Calculated properties

compound & space group & system & method & remark & result & expt. \\
\hline
V$_{6}$TiO$_{17}$ & No. 12 & (20$\bar{1}$) facet & r2SCAN+D4 & - & surface energy 0.2 J/m² & - \\
ZnCoS2 & P-4m2 & temperature: 300 & Boltzmann equation in r2SCAN+rVV10 & - & mean width of the phonons, as a share of their frequency, at 300 K by the Boltzmann equation in r2SCAN 1.29 %; share of the lattice thermal conductivity that is tunnelling between modes at 300 K by the Boltzmann equation in r2SCAN 0.18 % & - \\
Au$_{5}$Si$_{3}$ & No. 44 & - & PBEsol & - & energy of formation 0.1 eV per atom & - \\
ErRb$_{5}$Br$_{8}$ & No. 12 & - & r2SCAN+rVV10 & 4f moments left out & net moment 0.0 μB per atom & - \\
Sc$_{2}$O$_{2}$S & No. 194 & temperature: 300, grain: 20 & Boltzmann equation in the hybrid HSE06 & - & mean lattice thermal conductivity at 300 K by the Boltzmann equation in HSE06 14.62 W/(m K); lattice thermal conductivity in its worst direction at 300 K by the Boltzmann equation in HSE06 11.21 W/(m K); ratio of the best direction's lattice thermal conductivity to the worst's at 300 K by the Boltzmann equation in HSE06 1.46; mean width of the phonons, as a share of their frequency, at 300 K by the Boltzmann equation in HSE06 1.09 %; share of the lattice thermal conductivity that is tunnelling between modes at 300 K by the Boltzmann equation in HSE06 1.95 %; mean lattice thermal conductivity in HSE06 at 300 K in grains of 20 nm 7 W/(m K) & - \\
Cs$_{2}$OTe$_{2}$ & No. 9 & (010) facet & r2SCAN+rVV10 & - & ionization potential 4.1 eV & - \\
BiScBa$_{3}$Sb$_{2}$ & No. 12 & - & HSE06 & - & theoretical least direct gap 1.48 eV & - \\
Al$_{2}$InAs$_{3}$ & No. 36 & - & r2SCANh & - & net moment 0.0 μB per atom & - \\
NbS$_{2}$ & No. 186 & - & r2SCAN & - & spin polarisation of the current, negative for the minority spin 0.00 %; lowest plasma frequency of any direction 1.29 eV; highest plasma frequency of any direction 5.19 eV; resistivity times mean free path 13.6 10⁻¹⁶ Ω m²; resistivity times mean free path, along the best axis 9.5 10⁻¹⁶ Ω m²; resistivity times mean free path, along the worst axis 96.3 10⁻¹⁶ Ω m² & - \\
γ-WO$_{3}$ & - & ISPIN = 1 & r2SCAN & - & volume 13 Å³ per atom & WO3 (P21/c): volume 13.22 Å³/atom (diffraction) \\
AlN & No. 55 & - & a photodiode's simulation (drift-diffusion, with HSE06's gap and AMSET on r2SCAN's bands) & - & quantum efficiency at 193 nm 100 % & - \\
Li$_{4}$AsSe$_{4}$I & No. 82 & ISPIN = 1 & r2SCAN & - & theoretical band gap 2.0 eV & - \\
In$_{4}$CaNaN$_{4}$ & No. 10 & - & r2SCAN+rVV10 & the magnetic order is undecided & largest atomic moment 0.17 μB; magnetisation 0.00 T; size of the spin polarisation at Fermi level 0.00 %; lead of parallel spins over the best other order -2 meV per magnetic atom & - \\
Rh$_{2}$FeO$_{4}$ & No. 141 & - & r2SCAN+U & - & energy of formation -1.1 eV per atom & - \\
AlY$_{3}$N$_{2}$ & No. 194 & - & r2SCAN & - & density 4.84 g/cm³; energy above competing phases 121 meV/atom; cohesive energy 5.61 eV/atom; states at Fermi level 0.34 per eV per atom & - \\
SnBi$_{2}$S$_{4}$ & No. 186 & - & HSE06 & - & theoretical least direct gap 1.12 eV & - \\